DFT results

formula	symmetry	case	expt.	theory	remark	result
NaCl-type barium sulphide	-	-	highest zone-centre phonon = 150 cm⁻¹ (infrared reflection TO mode)	DFT-PBEsol	without LO-TO splitting	highest zone-center phonon 147 cm-1
PbCdSSe	P3m1, no. 156	under uniaxial strain of +1% in the [112̄0] direction	-	DFT-PBE	-	computed smallest direct gap 0.756 eV
aluminum antimonide	F4̄3m, no. 216	-	volume = 28.86 Å³/atom (diffraction)	DFT-PBEsol	-	volume 29 Å³/atom
platinum monosulfide	P4₂/mmc, no. 131	+3% (100) biaxial strain	-	GFN1-xTB (tight binding)	-	lowest optical phonon at the zone centre (negative if imaginary) 69.58 cm⁻¹